DFT results

TPSS run on Zr4H5 (P-42m) (remark: doubtful: it includes the strain energy of another functional's geometry) finished: formation energy = -0.5 eV/atom
r²SCAN0 run on PbS (P63/mmc), started as NiAs type finished: calculated energy band gap = 1.1 eV; vs lab value: PbS (phase not stated): band gap = 0.41 eV (bulk crystal)
PBE+D3(BJ) run on AlBNAs (P-6m2), -2% uniaxial strain along [11-20] finished: calculated energy band gap = 0.0 eV
PBE run on 21R-SiC (R3m) finished: electron effective mass = 0.52 m0; vs lab value: SiC (phase not stated): electron mass = 0.6 m_e
r2SCAN run on ordered Si0.5Ge0.5 (Pmm2), +3% biaxial strain in the (001) plane finished: lowest q = 0 optical phonon frequency ν_opt (minus sign if imaginary) = 80.27 1/cm
PBE+U run on Zr2V6PbO18 (P-1) finished: maximum local spin moment = 1.060 Bohr magnetons
PBE+D3(BJ) run on BiPSeTe2 (R3m) (remark: without LO-TO splitting) finished: highest-frequency Γ mode without LO–TO splitting = 263 1/cm
PBE run on TaAl (P4/mmm) finished: volume = 17 Å3/atom
r²SCAN+rVV10 run on β-GaS (P63/mmc), -0.75% biaxial strain in the (0001) plane finished: calculated minimum vertical band gap = 2.325 eV; vs lab value: unstrained GaS (P63/mmc): smallest direct gap = 2.92 eV (modulated reflectance at room temperature)
PET-OMat-S+D3(BJ) (machine-learned potential) run on Bi3SbSTe5 (P1) finished: lowest q = 0 optical phonon frequency ν_opt (minus sign if imaginary) = 31.76 1/cm
LDA run on cementite-type Co3C finished: net magnetic moment μ = 0.6 μB per atom
vdW-DF-C09 run on CuAlGeSe4 (I-4), -2% biaxial strain in the (100) plane finished: electron effective mass = 0.50 m0